| Formula | Symmetry | Functional | Formation energy [eV per atom] | lab value |
|---|---|---|---|---|
| NaCuO | I4/mmm | r2SCAN+rVV10 | -1.10 | - |
| triclinic Pb<sub>2</sub>In<sub>2</sub>IBr<sub>5</sub> | P1 | r2SCAN | -0.87 | - |
| monoclinic RbCl<sub>5</sub> | Cm | r2SCAN+rVV10 | -0.90 | - |
| hexagonal Na<sub>2</sub>S | P6<sub>3</sub>mc | r2SCAN+rVV10 | -1.23 | Na2S (Fm-3m): formation enthalpy -373.2 kJ/mol (298 K) |
| orthorhombic ScPtP | Pnma | r2SCAN | -1.35 | - |
| antiperovskite FeNi<sub>3</sub>N | - | r2SCAN | 0.07 | - |
| monoclinic NaNi<sub>2</sub>O<sub>4</sub> | Pm | r2SCAN | -1.23 | - |
| trigonal BaAg<sub>2</sub>S<sub>2</sub> | P-3m1 | r2SCAN | -1.05 | - |
| trigonal LiSmCu<sub>2</sub>P<sub>2</sub> | P-3m1 | r2SCAN | -0.91 | - |
| ScRh2Al | Fm-3m | r2SCAN | -1.16 | - |
| hexagonal ZrRhPb | P-62m | r2SCAN+rVV10 | -0.56 | - |
| hexagonal BaZnPb | P6<sub>3</sub>/mmc | r2SCAN | -0.56 | - |
| trigonal CeCdN<sub>2</sub> | P3m1 | r2SCAN | -0.83 | - |
| hexagonal Th<sub>2</sub>ScGa<sub>6</sub> | P6/mmm | r2SCAN | -0.65 | - |
| tetragonal LiCuO | I4/mmm | rev-vdW-DF2 | -1.29 | formation enthalpy -1.354 eV/atom (powder, 298 K, oxide melt drop solution calorimetry) |
| CdGeO3 ilmenite | R-3 | rev-vdW-DF2 | -1.56 | - |
| Sn2S3 | R-3 | r2SCAN+rVV10 | -0.42 | Sn2S3 (orthorhombic, Pnma): formation enthalpy -263.6 kJ/mol (298 K) |
| NaAgF4 | I4/mcm | HSE06 | -1.71 | - |
| ScAlMoO6 | P321 | r2SCAN+U | -2.85 | - |
| hexagonal Zr<sub>3</sub>Nb<sub>2</sub>Sn<sub>3</sub>B | P6<sub>3</sub>/mcm | r2SCAN | -0.65 | - |
| orthorhombic RbBaBi | Pnma | HSE06 | -0.83 | - |
| hexagonal IrGa<sub>3</sub> | P6<sub>3</sub>/mmc | r2SCAN | -0.29 | IrGa3 (P42/mnm): formation enthalpy -165 kJ/mol (298 K, direct synthesis calorimetry) |
| rhombohedral Th<sub>3</sub>Pd<sub>4</sub> | R-3 | r2SCAN+rVV10 | -0.81 | - |
| rhombohedral Ca<sub>2</sub>AlTaO<sub>6</sub> | R-3 | r2SCAN | -3.35 | - |